First-principles data

HfZr2SiO8 (space group P-42m), at 7.5 GPa by PBEsol (remark: doubtful) => orientationally averaged effective hole mass (harmonic average) 2.671 m0
Ga2O2Se (space group I4/mmm) by LDA => enthalpy of formation -1.18 eV per atom
TiPtSe2Te2 (space group P3m1, no. 156), -0.75% biaxial strain in the (0001) plane by PBE+D3(BJ) => theoretical E_gap 0.00 eV
Cd4Mg3ZnTe8 (space group I-4m2, no. 119) by HSE06@PBE => theoretical E_gap 2.02 eV
SrRuO3 (SRO) (space group Cmcm, no. 63) by PBE (remark: doubtful: it includes the strain energy of another functional's geometry) => relative energy vs. the Imma polymorph 39.23 meV/atom
VO2 (vanadium dioxide) (space group P3_121, no. 152) by PBE => enthalpy of formation -2.36 eV per atom [experiment: V2O4 (alpha, P21/c): formation enthalpy -1427.2 kJ/mol (298 K)]
VSiO4 (space group I4_1md, no. 109) by PBEsol => crystal density 4.535 g/cm³, mean nearest-neighbour distance 1.778 Å, unit cell dimension a 6.046 Å, cell length c 5.731 Å, ⟨d⟩ from the V site to its 6 NNs 1.917 Å
InBiS2 (space group P3m1) by PBE => orientationally averaged effective hole mass (harmonic average) 0.581 m0
Pb2ZrTaO6 (space group P4/mmm) by PBE => volume per atom 14.2 A^3/atom
fluorite-type cobalt disilicide (space group Fm-3m, no. 225) by LDA => volume per atom 12.3 A^3/atom [experiment: volume 12.87 Å³/atom (diffraction)]
K4RuIrO6 (space group C2, no. 5) by SevenNet-l3i5 (machine-learned potential) => Hill shear modulus 34.99 GPa, E_Hill 93.35 GPa
Sr2ZnP2 (space group Ibam) by PBE => volume per atom 25.4 A^3/atom
TiSiO4 (titanium orthosilicate) (space group Cmmm, no. 65) by HSE06 => theoretical E_gap 2.60 eV
ScGaN2 (space group Pmmn, no. 59) by PW91 (remark: doubtful: it includes the strain energy of another functional's geometry) => enthalpy of formation -1.21 eV per atom
DyCo3Ga2 (space group P6/mmm) by PBE => volume per atom 14.8 A^3/atom
Pt2Ag2AlAs (space group P4mm, no. 99), +1% biaxial strain in the (100) plane by PBEsol => cell length c 6.439 Å, crystal density 11.57 g/cm³, mean nearest-neighbour distance 2.554 Å, minimum distance from Pt to its nearest neighbors 2.524 Å, longest Pt bond length in the first coordination shell 3.085 Å, strain along the (100) plane normal -1.498 %
TaIr2WO8 (space group Cmm2, no. 35), on the lattice of TaNb2WO8 by r²SCAN (remark: doubtful) => mean density of states in a window of roughly ±0.4 eV centred on E_F 0.325 states/eV per atom
KCa4AsO3 (space group P-6m2) by r²SCAN => theoretical minimum direct energy gap 1.928 eV
Cd2ZnSeTe2 (space group Imm2), +1% biaxial strain in the (100) plane by r²SCAN => unit cell dimension a 4.372 Å, unit cell dimension b 4.489 Å, cell length c 19.02 Å, crystal density 5.556 g/cm³, mean nearest-neighbour distance 2.680 Å, minimum distance from Se to its nearest neighbors 2.538 Å
PbHgS2 (space group P-4m2, no. 115) by r²SCAN => enthalpy of formation -0.30 eV per atom
Fe4SeTe3 (space group P4mm, no. 99) by LAK => theoretical E_gap 0.00 eV
GeSiO4 (space group Cmmm), on the lattice of HfSiO4 by HSE06@PBE => theoretical E_gap 3.06 eV
L10 PdZn by MACE-MPA-0 (machine-learned potential) (remark: without LO-TO splitting) => highest optical phonon frequency at Γ 176 1/cm
SiGe (space group Cm, no. 8) by GFN1-xTB (tight binding) => volume per atom 24.0 A^3/atom
HfZr3Ti2N6 (space group Cm, no. 8), +1% biaxial strain in the (001) plane by RPBE => mean density of states in a window of roughly ±0.4 eV centred on E_F 0.381 states/eV per atom
SnSi2Ge3 (space group I-4m2, no. 119) by PET-MAD-S 1.6 (machine-learned potential) => volume per atom 23.7 A^3/atom
PbSnBr2I2 (space group Pm, no. 6), +2.4% biaxial strain in the (001) plane by rev-vdW-DF2 (remark: doubtful) => orientationally averaged effective hole mass (harmonic average) 2.167 m0
LaYCuO4 (space group Aem2, no. 39), -1.2% biaxial strain in the (010) plane by PBE => unit cell dimension a 5.542 Å, unit cell dimension b 5.308 Å, cell length c 12.50 Å, crystal density 6.418 g/cm³, mean nearest-neighbour distance 2.088 Å, minimum distance from La to its nearest neighbors 2.229 Å
Rb8GaNbO8 (space group P-1, no. 2), on the lattice of K8GaNbO8 by PBE => mean nearest-neighbour distance 2.265 Å, ⟨d⟩ from the Rb site to its 4 NNs 2.734 Å
Zr3Ta3Sb4 (space group Amm2, no. 38) by rev-vdW-DF2 (remark: doubtful) => mean density of states in a window of roughly ±0.2 eV centred on E_F 0.775 states/eV per atom
CuGe2SnO5 (space group P3m1, no. 156), +0.75% uniaxial strain along [1-100] by rev-vdW-DF2 => strain averaged over the two transverse directions -0.304 %
Mg2TiB6 (space group C2/m) by PBE => mean density of states in a window of roughly ±0.2 eV centred on E_F 0.238 states/eV per atom